Calculated properties

compound  space group  case  expt.  theory  remark  volume [Å³/atom]
tetragonal Ba₂ZrTiO₆  P4/mmm, No. 123  +3% uniaxial strain along [110]  -  GGA-PBEsol  -  13.8
orthorhombic NbW₃C₂N₂  Pmm2, No. 25  -1% biaxial strain in the (001) plane  -  r²SCAN  -  10.4
Sn3SiO8  Immm  Imm2 order  -  GGA-PBEsol  -  11.0
B2 nickel monosilicide  Pm3̄m, No. 221  -  NiSi (Pnma): volume = 12.09 Å³/atom (diffraction)  vdW-DF2  -  12.4
monoclinic In₂Ga₂PAs₃  Pm, No. 6  -  -  LDA  -  24.0
orthorhombic MnFeNi₂  Pmmm, No. 47  -  -  PET-OMat-S (machine-learned potential)  doubtful: it relaxed to a cell whose proportions differ from the given one's by over 8%  11.7
cubic Mn₄SnN₄  P4̄3m, No. 215  -  -  PET-OMat-S (machine-learned potential)  -  13.2
trigonal Ga₄Te₂SeS  P3m1, No. 156  -1.2% biaxial strain in the (0001) plane  -  PET-MAD-S 1.6+D3(BJ) (machine-learned potential)  -  26.0
cubic ErNbMo₄  F4̄3m, No. 216  +2% uniaxial strain along [110]  -  SevenNet-l3i5 (machine-learned potential)  -  18.2
α-quartz germanium(IV) oxide  -  -  volume = 13.53 Å³/atom (diffraction)  MACE-MPA-0 (machine-learned potential)  -  14.4
trigonal Na₈Ag₆Fe₂O₉  P3̄, No. 147  -  -  PBE+U  -  15.2
trigonal Au₂BiGaO₄  P3̄m1, No. 164  -  -  GGA-PBEsol  -  14.4
monoclinic TiSn₂Si₃O₁₂  P2, No. 3  -  -  rigid-ion Morse (force field)  -  16.3
CuAu-type copper indium selenide  -  -  CuInSe2 (I-42d): volume = 24.29 Å³/atom (diffraction)  GGA-PBEsol  -  24.1
Bi4NO4Br  C2/m  -  -  GGA-PBEsol  -  17.9
cubic elemental tin (Sn)  Pm3̄m, No. 221  -  Sn (I41/amd): volume = 27.06 Å³/atom (298 K, diffraction)  optB86b-vdW  -  28.7
orthorhombic NbMnB₄  Pmmm, No. 47  -1.5% uniaxial strain along [010]  -  GGA-PBEsol  -  8.3
orthorhombic TaNb₂C₃  Immm, No. 71  -  -  GGA-PBEsol  -  11.0
monoclinic Al₄SbPAs₂  Pm, No. 6  +1.5% uniaxial strain along [001]  -  GGA-PBE  -  24.7
rhombohedral Li₄Mg₂PbSn  R3̄m, No. 166  +3% uniaxial strain along [0001]  -  MACE-MPA-0 (machine-learned potential)  -  19.8
Mn2CuCoGe2  P-6m2  -0.8% uniaxial strain along [1-100]  -  GGA-PBE  -  12.8
LiAgSn2  P-3m1  -  -  GGA-PBE  -  23.4
orthorhombic TiNbGe₄  F222, No. 22  -  -  revPBE  -  16.9
rhombohedral ordered CdS₀.₅Se₀.₅  R3̄m, No. 166  -0.8% biaxial strain in the (0001) plane  -  PBE+D3  -  21.5